Simulation summary

V3Al3Si2B2O16 (P1) | HSE06 | theoretical least direct gap: 2.91 eV | density: 4.24 g/cm³ | energy above competing phases: 100 meV/atom
Ni2NbHf (C2/m) | r2SCAN | theoretical band gap: 0.0 eV
CuW2O6 (P-1) | r2SCAN | net moment: 0.0 μB per atom
PdNi2Fe2As4 (C2/m) | r2SCAN+rVV10 | largest atomic moment: 2.52 μB | magnetisation: 0.00 T | size of the spin polarisation at Fermi level: 0.00 % | lead of parallel spins over the best other order: -18 meV per magnetic atom
CoFe2WP2 (Pmn2_1) | r2SCAN | bulk modulus: 237 GPa
Cr5Ge (P4/nmm) | r2SCAN | density: 7.04 g/cm³ | energy above competing phases: 22 meV/atom | cohesive energy: 3.54 eV/atom | states at Fermi level: 0.39 per eV per atom
cuprous ferrite (CuFeO2) (P3m1) | r2SCAN+U | volume: 12 Å³ per atom [experiment: CuFeO2 (R-3m): volume 11.41 Å³/atom (diffraction)]
HfSn2O4 (P42/mbc) | r2SCAN+rVV10 | volume: 17 Å³ per atom
CoLaSr2O5 (Pna2_1) | r2SCAN+U | density: 5.57 g/cm³ | energy above competing phases: 32 meV/atom
CrSbO4 (P21212) | r2SCAN+U | energy of formation: -2.0 eV per atom
PbNa3Te (R-3m) | r2SCAN+rVV10 | volume: 31 Å³ per atom
ZnRu6Co2V3 (P-3m1) | r2SCAN (remark: the magnetic order is undecided) | largest atomic moment: 2.33 μB | magnetisation: 0.00 T | size of the spin polarisation at Fermi level: 0.00 % | lead of parallel spins over the best other order: -2 meV per magnetic atom
TeSeO6 (R-3) | AFQMC on cohesion (against r2SCAN+rVV10) | correction by AFQMC to the cohesive energy: -0.21 eV per atom
V4Ti8Sr11NaN24 (P4mm) | PBEsol (remark: the magnetic order is undecided) | net moment: 0.0 μB per atom
SnCoF7 (Imma) | r2SCAN+U+rVV10 | largest atomic moment: 3.15 μB | magnetisation: 0.00 T | lead of parallel spins over the best other order: -49 meV per magnetic atom
RbFeO2 (P21/c) | r2SCAN+U | density: 4.25 g/cm³ | energy above competing phases: 5 meV/atom
FeSrBa2N3 (Pm) | r2SCAN | volume: 22 Å³ per atom
MgLiCsH4 (I4/mmm) | r2SCAN | density: 2.84 g/cm³ | energy above competing phases: 80 meV/atom | cohesive energy: 2.20 eV/atom
Co7H (R-3m), (0001) surface | PBEsol | work function: 5.0 eV
Ni9Mn4Hf3 (P-3m1) | r2SCAN | theoretical band gap: 0.0 eV
ScSrO (P2/m) | r2SCAN | largest atomic moment: 0.12 μB | magnetisation: 0.00 T | size of the spin polarisation at Fermi level: 0.00 % | lead of parallel spins over the best other order: -36 meV per magnetic atom
FeMnBiSrO6 (R3) | r2SCAN+U, by a search for non-collinear orders | net moment with spins free to turn: 8.00 μB per formula unit
Mn6UO12 (P-1) | HSE06 | theoretical least direct gap: 2.59 eV
Be3ZnP2N6 (P1) | r2SCAN | bulk modulus: 216 GPa
InPdMgSb3 (P3m1) | r2SCAN+rVV10 | density: 6.31 g/cm³ | energy above competing phases: 70 meV/atom | cohesive energy: 3.21 eV/atom | states at Fermi level: 0.31 per eV per atom
VOSe (P1) | r2SCAN+rVV10 (remark: the magnetic order is undecided) | largest atomic moment: 1.28 μB | magnetisation: 0.25 T | size of the spin polarisation at Fermi level: 40 % | lead of parallel spins over the best other order: 0.0 meV per magnetic atom
SrBeO2 (I-42d) | r2SCAN | energy of formation: -2.8 eV per atom
AlGa4Cu3V12N4 (R3), (12-32) surface | r2SCAN | surface energy: 2.6 J/m²
Mo2SbO6 (P42/mnm) | a test of r2SCAN+U's magnetic order (no splitting calculated) (remark: not an altermagnet) | mean altermagnetic splitting in HSE06: 0.000 eV
Na2MgPb (Cmcm) | r2SCAN | energy of formation: -0.2 eV per atom
Ga2Fe6B (Pnnm), (001) surface | r2SCAN | surface energy: 1.9 J/m²
MnTi8B18 (R-3m), double counting: fixed, bands: r2scan, kelvin: 600 | r2SCAN+DMFT at 600 K with a fixed double counting | magnetic ions' share of the states at the poorer edge of the gap by DMFT, taken as 0 if there is no gap or a wide band sets it: 0.00 %